HSE06 run on monoclinic Rb2Li2ZrTe4 [C2, monoclinic], neutral Li-on-Zr antisite, 36-atom cell, from the pure elements (remark: doubtful: it includes the strain energy of another functional's geometry) finished: defect formation energy = 2.98 eV
r²SCAN run on Ti4CrCN4 [R3m] finished: a-axis lattice constant = 3.002 Å, c = 36.52 Å
HSE06 run on orthorhombic LaGe5 [Immm, orthorhombic], Ge-site Al (10-fold site), 1 in 20 finished: substitution energy = -0.14 eV
PBEsol run on triclinic Cu3Nb2O8(010) surface [P-1, triclinic], 4.8 Å film (remark: not the ground state) finished: surface energy γ = 1.27 J/m²
LC-ωPBE run on orthorhombic copper metasilicate (CuSiO3) [Pmma, orthorhombic], Si-site Mg, 1 in 8 (remark: not the ground state; doubtful) finished: computed largest energy gap near the Fermi level = 6.089 eV; vs experimental value: undoped CuSiO3 (dehydrated dioptase, R-3): band gap = 3.52 eV (powder, 300 K, UV-VIS reflectance)
PBEsol run on monoclinic SrRh2Bi2(010) surface [P21/m, monoclinic], 7.1 Å film finished: surface energy γ = 0.80 J/m²
r²SCAN run on Sc6As2Se3S [C2] finished: DOS within ~0.4 eV of E_F = 0.459 states/eV per atom, Hill-averaged shear modulus G_H = 55.49 GPa, VRH Young's modulus = 138.0 GPa, energy of mixing ΔE_mix (reference states: Sc3AsSe2 and Sc3AsS2, both in space group Immm) = 1.357 meV per atom, polycrystalline Poisson's ratio ν (Hill average) = 0.244, longitudinal sound speed in the polycrystalline material = 5.862 km/s
HSE06 run on tetragonal Ba3Ca(110) surface [P4/mmm, tetragonal], 6.8 Å film finished: DOS within ~0.2 eV of E_F = 1.167 states/eV per atom
rMS-RPBEl run on monoclinic Hg3S2Se(010) surface [Cc, monoclinic], 6.3 Å film (remark: doubtful: it includes the strain energy of another functional's geometry) finished: surface energy γ = 0.07 J/m²
r2SCAN+SOC run on triclinic Ba2AgCu [P-1, triclinic] finished: DOS within ~0.4 eV of E_F = 0.714 states/eV per atom
r²SCAN run on tetragonal Ti4CrPd3 [P4/mmm, tetragonal] finished: a-axis lattice constant = 2.979 Å, c = 13.57 Å
LDA run on tetragonal IrCoGa2(110) surface [P4/mmm, tetragonal], 8.3 Å film finished: computed band gap = 0.00 eV
Stillinger-Weber (force field) run on Hg8Zn4Se6Te3S3 [Cm] finished: average volume per atom = 26.7 Å³ per atom
LDA run on Ti2GaN MAX phase, Ga-site Zn, 1 in 8 finished: DOS within ~0.4 eV of E_F = 0.430 states/eV per atom
HISS run on orthorhombic MgScPt [Pnma, orthorhombic], neutral Sc-on-Mg antisite, 24-atom cell finished: DOS within ~0.4 eV of E_F = 0.486 states/eV per atom
OFR2 run on monoclinic V5Al2(100) surface [C2/m, monoclinic], 13.7 Å film finished: vacuum work function = 3.92 eV